| crystal | symmetry | system | functional | result | measured |
|---|---|---|---|---|---|
| CrTe2 (chromium ditelluride) | - | nanosheet | LDA | density of states within about 0.2 eV of the Fermi level 0.750 states/eV per atom; spin polarisation near the Fermi level 73.57 %; largest spin moment on one atom 2.491 μB | - |
| BaSrHf2O6 | P4/mmm | at 3 GPa | r2SCAN | mean electron mass 0.48 m_e | - |
| Sn1 Te8 W1 Zr2 | P3m1 | - | optB88-vdW | energy of formation -0.40 eV/atom | - |
| ordered W0.5Mo0.5 | R3 | -3.6% biaxial strain parallel to (10-10), zero out-of-plane strain | PBEsol | computed band gap 0.00 eV | - |
| Ag1 Co1 | P6_3/mmc | - | PBEsol | volume 13.7 Å³/atom | - |
| HfSiO4 (hafnium silicate) | I-4m2 | (001) biaxial strain, ε = +1.5% | SevenNet-l3i5 (machine-learned potential) | volume 11.7 Å³/atom | unstrained HfSiO4 (I41/amd): volume = 10.73 Å³/atom (diffraction) |
| ordered Rb0.5Li0.5TaO3 | P4/mmm | - | SevenNet-l3i5 (machine-learned potential) | energy of formation -2.56 eV/atom | - |
| Mg2 O4 Zr1 | Imma | uniaxial strain ∥ [010]: +3% | HSE06@PBE | computed band gap 6.00 eV | - |